1. MgCdTe₂ [I-42d]: LDA theoretical minimum direct energy gap 1.181 eV
2. InGaS₂ [R3m], fixed InGaSe₂ cell: HSE06@PBE theoretical minimum direct energy gap 1.079 eV
3. rutile-type ZrO₂: PBE0 theoretical minimum direct energy gap 6.001 eV; vs experiment: ZrO2 (monoclinic, P21/c): smallest direct gap = 5.3 eV (electron energy loss spectroscopy)
4. W3MoO12 [Amm2]: PBE0@PBE theoretical minimum direct energy gap 2.611 eV
5. Ta₂S₅ [Pmmn]: HSE06@PBE theoretical minimum direct energy gap 2.066 eV
6. Ga₃AlN₄ [P-43m], +1.6% biaxial strain in (001), no Poisson relaxation: GLLB-SC theoretical minimum direct energy gap 3.468 eV; vs experiment: Ga3AlN4 (alloy, P63mc): band gap = 3.95 eV (film, 106 nm, 300 K, spectroscopic ellipsometry)
7. HfSi₂O₆ [C2], +1.6% biaxial strain in (001), no Poisson relaxation: HSE06@PBE theoretical minimum direct energy gap 6.915 eV
8. AlB3N3P [Pmm2]: HSE06@PBE theoretical minimum direct energy gap 2.364 eV